Within LDA, orthorhombic Ca2RhO4 in Cmce (remark: doubtful) is found to have an average volume per atom of 11.8 Å3/atom.

CsPbClI2 in Pmmm (at 2 GPa) was studied in PBE (remark: doubtful), where its conduction-band effective mass equals 0.81 m_0.

B1 NbC was studied in LDA, where its near-Fermi-level density of states (DOS, window half-width ≈ 0.2 eV) equals 0.364 states/eV per atom.

orthorhombic Mo5Ni in Cmmm (7.5 GPa) was studied in PBEsol, where its a equals 3.167 Å, its b-axis lattice constant equals 12.66 Å, its cell length c equals 4.259 Å, its theoretical density equals 10.47 g/cc, its mean NN distance equals 2.600 Å and its avg. NN distance at the Mo site (14 neighbors) equals 2.825 Å.

hexagonal Mn3Ru3AsP2 in P-6 was studied in PET-OMat-S (machine-learned potential) (remark: without LO-TO splitting), where its top zone-centre optical mode equals 393 1/cm.

Within PBE+D3(BJ), monoclinic InVS2Se2 in Cm is found to have a ΔH_f of -0.49 eV atom⁻¹.

rhombohedral Si3C in R3m (uniaxially strained by -1.5% along [1-100]) was studied in Tersoff (force field), where its average volume per atom equals 14.3 Å3/atom.

GaAl2BN4 in Pm was studied in r2SCAN, where its orientationally averaged effective hole mass (harmonic average) equals 0.678 m_0.

fluorite HfO2 was studied in LDA, where its calculated minimum direct energy gap equals 3.811 eV. Experimentally, HfO2 (monoclinic, P21/c) has a smallest direct gap of 5.61 eV (powder, 300 K, diffuse reflectance).

Within LDA, rhombohedral CaMnF2I2 in R-3m (with the lattice vectors of CaHgF2I2) is found to have a calculated band gap E_g of 1.75 eV.

hexagonal ZrRuBi in P-62m (6 GPa) was studied in PBEsol, where its near-Fermi-level density of states (DOS, window half-width ≈ 0.2 eV) equals 0.655 states/eV per atom.

rhombohedral ordered InAl0.5Ga0.5O3 in R3 was studied in PBEsol, where its theoretical density equals 6.587 g/cc, its mean NN distance equals 1.957 Å, its a equals 5.209 Å, its cell length c equals 13.59 Å and its avg. NN distance at the In site (6 neighbors) equals 2.188 Å.

Within SCAN, monoclinic V2PtNiSi4 in Pm is found to have a near-Fermi-level density of states (DOS, window half-width ≈ 0.2 eV) of 0.344 states/eV per atom.

orthorhombic HfSiO4 in Cmmm was studied in PBE (remark: without LO-TO splitting), where its top zone-centre optical mode equals 832 1/cm. In experiments on HfSiO4 (I41/amd), the highest zone-centre phonon is 1022 cm⁻¹ (powder, Raman spectroscopy).

alpha-Ga2O3 in R-3c (uniaxially strained by -1.2% along [11-20]) was studied in vdW-DF-cx (remark: doubtful), where its orientationally averaged effective hole mass (harmonic average) equals 1.317 m_0.

hexagonal LiPb in P-6m2 was studied in PET-MAD-S 1.6 (machine-learned potential), where its average volume per atom equals 23.3 Å3/atom. In the lab, LiPb (R-3m) shows a volume of 22.21 Å³/atom (diffraction).

Within PBE, monoclinic Ti2V2Si3Hf in Pm is found to have a near-Fermi-level density of states (DOS, window half-width ≈ 0.2 eV) of 0.812 states/eV per atom.

1T-TaSe2 in P-3m1 (+2% (0001) biaxial strain) was studied in r2SCAN+rVV10, where its near-Fermi-level density of states (DOS, window half-width ≈ 0.2 eV) equals 0.586 states/eV per atom, its average electron speed at the Fermi level equals 4.744 10⁵ m/s, its strain energy E_s equals 8.760 meV per atom and its direction-averaged in-plane stress σ_ip (positive for tension) equals 3.048 GPa.

cubic ZrNbF6 in Fm-3m (+1% (111) biaxial strain) was studied in WC, where its near-Fermi-level density of states (DOS, window half-width ≈ 0.2 eV) equals 1.062 states/eV per atom.

Within PBE+D4, rhombohedral ordered AlP0.5As0.5 in R3m is found to have an average volume per atom of 21.5 Å3/atom.

BaTiS2H2 in Pmm2 was studied in GLLB-SC, where its conduction-band effective mass equals 0.62 m_0.

rhombohedral ordered Cd0.5Zn0.5Te in R3m was studied in HSE06@PBE, where its calculated minimum direct energy gap equals 1.315 eV.

β-Si3N4 in P63/m (+2.25% uniaxial strain along [0001], other dimensions held) was studied in PET-OMAD-S+D3(BJ) (machine-learned potential) (remark: without LO-TO splitting), where its top zone-centre optical mode equals 1010 1/cm. As measured, unstrained Si3N4 (P63/m) has a highest zone-centre phonon of 1047 cm⁻¹ (Raman).

monoclinic ordered InTe0.375Se0.375S0.25 in Pm was studied in r2SCAN+D3(BJ), where its orientationally averaged effective hole mass (harmonic average) equals 0.230 m_0.

Within LAK, trigonal NiAu2InSn in P3m1 is found to have an average volume per atom of 21.4 Å3/atom.

cubic Si in Ia-3 was studied in TPSS, where its average volume per atom equals 18.2 Å3/atom. Measurements on it find a volume of 18.26 Å³/atom (diffraction).

Within PBE+D3(BJ), triclinic PtSSe in P1 is found to have a ΔH_f of -0.42 eV atom⁻¹.

BaSn3O4 in Cm was studied in LDA, where its ΔH_f equals -1.79 eV atom⁻¹.

Within PBEsol, monoclinic Cu2PbZrS4 in Pm is found to have a theoretical density of 5.928 g/cc, a mean NN distance of 2.368 Å, an a of 5.992 Å, a b-axis lattice constant of 3.772 Å, a cell length c of 6.869 Å and a conventional-cell β of 92.32 degrees.

GeBi2Se2Te2 in R3m was studied in LDA (remark: doubtful: the gap is so narrow that the bands may be inverted), where its orientationally averaged effective hole mass (harmonic average) equals 0.134 m_0.

Within PBE, tetragonal ScSnSe2I in I-4m2 is found to have an elastic constant C13 of 25.43 GPa, an elastic constant C33 of 68.85 GPa, an elastic constant C44 of 7.60 GPa, a Poisson's ratio (Voigt–Reuss–Hill average) of 0.359, a longitudinal acoustic velocity (polycrystalline average) of 3.464 km s⁻¹ and a polycrystalline transverse sound velocity of 1.626 km s⁻¹.

rhombohedral B5P3AsSb in R3m was studied in GFN1-xTB (tight binding), where its G_Hill equals 119.3 GPa, its aggregate Young's modulus Y (VRH) equals 284.5 GPa, its Poisson's ratio (Voigt–Reuss–Hill average) equals 0.192, its empirically estimated Vickers hardness equals 18.02 GPa, its longitudinal acoustic velocity (polycrystalline average) equals 8.465 km s⁻¹ and its polycrystalline transverse sound velocity equals 5.225 km s⁻¹.